DFT-PBEsol run on MgAg2Sn (P4/mmm), point defect Pb_{Sn}, 1-in-8 replacement finished: density of states within about 0.4 eV of the Fermi level = 0.297 states/eV per atom
DFT-HSE06 run on Cd3Zn4O7 (Cm), neutral point defect Cd_{Zn} (site 1 of 4), pure-element reservoirs, 28-atom supercell finished: formation energy = 1.18 eV
DFT-r2SCAN run on YMn2B2(100) slab (I4/mmm), 3.4 Å thin film (remark: doubtful) finished: work function = 3.20 eV
DFT-r2SCAN run on Ba2Ag2SeTeF2 (P4mm) finished: lattice constant a = 4.451 Å, lattice constant c = 9.606 Å
DFT-HSE06 run on Mg2HgZnS4 (R3m) finished: lattice constant a = 4.003 Å, lattice constant c = 39.40 Å
HSE06+D3(BJ) run on Ga2S2Te (R-3m), free-standing 2D crystal, 1-layer slab finished: density of states within about 0.2 eV of the Fermi level = 0.185 states/eV per atom
DFT-PBEsol run on Sr2NiCuAs2 (P-6m2), neutral point defect C_{i}, 24-atom supercell (remark: doubtful) finished: density of states within about 0.4 eV of the Fermi level = 0.359 states/eV per atom
DFT-PBEsol run on Hf3Ti2S4Se6, vanadium atom occupying a titanium lattice site (next to 1 S and 5 Se) in a sheet, 1-in-4 replacement finished: work function = 5.53 eV
DFT-HSE06 run on MgLaSc2Pd4 (R-3m), point defect Ti_{Sc}, 1-in-8 replacement finished: density of states within about 0.4 eV of the Fermi level = 0.550 states/eV per atom
DFT-PBEsol run on NdCoSi3 (I4mm) finished: magnetic moment = 0.65 μB/atom
DFT-PBEsol run on Mn2Te3 (P63/mcm), (10-11) surface, 6.1 Å film finished: density of states within about 0.2 eV of the Fermi level = 0.331 states/eV per atom, spin polarisation near the Fermi level = 68.63 %, largest spin moment on one atom = 3.541 μB
r²SCAN+SOC run on Mg3RhPd2Ga3 (P-62m), point defect Cu_{Mg}, 1-in-9 replacement (remark: doubtful: it includes the strain energy of another functional's geometry) finished: substitution energy = 0.93 eV
rev-vdW-DF2 run on Sb3Se4 (C2/m), free-standing 2D crystal, 1-layer slab (remark: doubtful: it relaxed to a cell whose proportions differ from the given one's by over 8%) finished: cleavage energy = 0.35 J/m2
DFT-PBEsol run on YC3O6H3 (R3m), neutral C vacancy, 26-atom cell finished: calculated gap between filled and empty levels = 0.511 eV
DFT-r2SCAN run on LiCu2TaSe4 (P-42m) finished: volume = 25.2 Å³/atom
PET-OMat-S (machine-learned potential) run on AgAuCuSn (P3m1) finished: volume = 20.3 Å³/atom
HISS run on YRuSi (P4/nmm), neutral Y-on-Ru antisite, 24-atom cell finished: density of states within about 0.4 eV of the Fermi level = 0.417 states/eV per atom
r²SCAN+D3(BJ) run on SrRhF6 (R-3m) finished: volume = 12.9 Å³/atom
rev-vdW-DF2 run on Sc5As4Se(010) slab (Immm), 5.4 Å thin film (remark: doubtful: it includes the strain energy of another functional's geometry) finished: surface energy = 0.84 J/m2
DFT-PBEsol run on low quartz (silica) finished: volume = 12.9 Å³/atom [experimental value: volume 12.58 Å³/atom (diffraction)]
DFT-r2SCAN run on ScPd5Si (P4/mmm), neutral Sc vacancy, 28-atom cell finished: mean outward shift of the defect site's first shell of neighbours = -0.025 Å, largest shift of a host atom = 0.044 Å
DFT-HSE06 run on NaLi2LaP2(11-20) slab (P-3m1), 10.7 Å thin film finished: ionization potential = 4.10 eV
vdW-DF-C09 run on Mg2TiAu3 (P4/mmm), (110) surface, 4.5 Å film (remark: doubtful) finished: work function = 3.78 eV
OFR2 run on MgAg2In (Fm-3m), point defect Au_{Ag}, 1-in-16 replacement (remark: doubtful: it includes the strain energy of another functional's geometry) finished: substitution energy = -0.52 eV